Computed values

Si4 Sn1 (space group #12); DFT (PBEsol) (remark: without LO-TO splitting); highest zone-center phonon: 488 cm-1
Al1 Ga1 In3 P5 (space group #160), same cell size and shape as In3GaAlAs5; DFT (PBEsol) (remark: without LO-TO splitting); highest zone-center phonon: 387 cm-1
WPtCu (space group P4/nmm), +2% biaxial strain in the (110) plane; MACE-MPA-0 (machine-learned potential) (remark: without LO-TO splitting); highest zone-center phonon: 196 cm-1
Hf2PbN (space group P63/mmc); DFT (r2SCAN) (remark: without LO-TO splitting); highest zone-center phonon: 508 cm-1
Ge1 Hf2 Si1 Ti2 (space group #99); hybrid DFT (HSE06) (remark: without LO-TO splitting); highest zone-center phonon: 364 cm-1
Au1 I1 Rb2 (space group #123); BEEF-vdW (remark: without LO-TO splitting); highest zone-center phonon: 86 cm-1
Cd1 Ni4 Sc1 (space group #216); MACE-MPA-0 (machine-learned potential) (remark: without LO-TO splitting); highest zone-center phonon: 278 cm-1
YSc3Al4Pb4 (space group Cm); SevenNet-0 (machine-learned potential) (remark: without LO-TO splitting); highest zone-center phonon: 279 cm-1
Ca4Ga2Al (space group R-3m); hybrid DFT (HSE06) (remark: without LO-TO splitting); highest zone-center phonon: 231 cm-1
Mn1 Pd5 (space group #65); hybrid DFT (HSE06) (remark: without LO-TO splitting); highest zone-center phonon: 214 cm-1
In6 P1 Sb5 (space group #21), under +2.25% shear between [100] and [010]; DFT (PBEsol) (remark: without LO-TO splitting); highest zone-center phonon: 285 cm-1
4Hb-TaS2 (space group P63/mmc), -2.25% biaxial strain in the (11-20) plane; r2SCAN+D3(BJ) (remark: without LO-TO splitting); highest zone-center phonon: 407 cm-1 [lab value: unstrained TaS2 (2H, P63/mmc): highest zone-centre phonon = 404 cm⁻¹ (single crystal, 300 K, Raman spectroscopy)]
Al2 Ga3 Ru1 (space group #166); PET-OMat-S (machine-learned potential) (remark: without LO-TO splitting); highest zone-center phonon: 336 cm-1
Be2CdZn3Te6 (space group P3m1), +1.5% shear strain between [1-100] and [11-20]; DFT (r2SCAN) (remark: without LO-TO splitting); highest zone-center phonon: 479 cm-1
N (space group #194), +3% [11-20] uniaxial strain; HSE06+D3 (remark: without LO-TO splitting); highest zone-center phonon: 2556 cm-1 [lab value: unstrained N2 (Pa-3): highest zone-centre phonon = 2328 cm⁻¹ (Raman)]
Al2 C3 Ta1 (space group #164), under biaxial strain of +2% in the (10-10) plane; DFT (r2SCAN) (remark: without LO-TO splitting); highest zone-center phonon: 675 cm-1
In3 Ru2 Ti3 (space group #189); DFT (PBEsol) (remark: without LO-TO splitting); highest zone-center phonon: 237 cm-1
Mg1 Ni1 O2 (space group #123); DFT (r2SCAN) (remark: without LO-TO splitting); highest zone-center phonon: 507 cm-1
spinel CuGa2O4; PET-OMat-S (machine-learned potential) (remark: without LO-TO splitting); highest zone-center phonon: 624 cm-1
Ge1 Si3 Sn6 (space group #160), under 6 GPa; DFT (PBEsol) (remark: without LO-TO splitting); highest zone-center phonon: 393 cm-1
Al1 B2 Ga1 P4 (space group #6), under biaxial strain of -1.6% in the (100) plane; MACE-MPA-0 (machine-learned potential) (remark: without LO-TO splitting); highest zone-center phonon: 545 cm-1
Ba2 Ir1 O6 Zn1 (space group #225), (001)-plane biaxial strain: +2%, cell clamped out of plane; PET-OMat-S (machine-learned potential) (remark: not the ground state; without LO-TO splitting); highest zone-center phonon: 670 cm-1
LaLuCu2O2Te2 (space group P4mm); PBEsol+U (remark: without LO-TO splitting); highest zone-center phonon: 451 cm-1
Br4 Cs2 I2 Mn1 Sr1 (space group #139); hybrid DFT (HSE06) (remark: without LO-TO splitting); highest zone-center phonon: 158 cm-1
S3 Se1 Zn4 (space group #139); PET-MAD-S 1.6 (machine-learned potential) (remark: without LO-TO splitting); highest zone-center phonon: 290 cm-1
Al4 Co3 Rh1 (space group #123); hybrid DFT (HSE06) (remark: without LO-TO splitting); highest zone-center phonon: 450 cm-1
InGaI6 (space group C2); r2SCAN+D3(BJ) (remark: without LO-TO splitting); highest zone-center phonon: 176 cm-1
Cu1 Na2 S2 Se2 Si1 (space group #42); DFT (PBEsol) (remark: without LO-TO splitting); highest zone-center phonon: 505 cm-1
As1 Ga2 In2 P3 (space group #35); DFT (r2SCAN) (remark: without LO-TO splitting); highest zone-center phonon: 340 cm-1
MgIn2Se4 (space group Fd-3m); DFT (PBEsol) (remark: without LO-TO splitting); highest zone-center phonon: 255 cm-1
Ag1 Bi1 F4 (space group #141), under biaxial strain of +1.6% in the (001) plane; hybrid DFT (HSE06) (remark: without LO-TO splitting); highest zone-center phonon: 415 cm-1
C1 Lu3 (space group #71); DFT (r2SCAN) (remark: without LO-TO splitting); highest zone-center phonon: 404 cm-1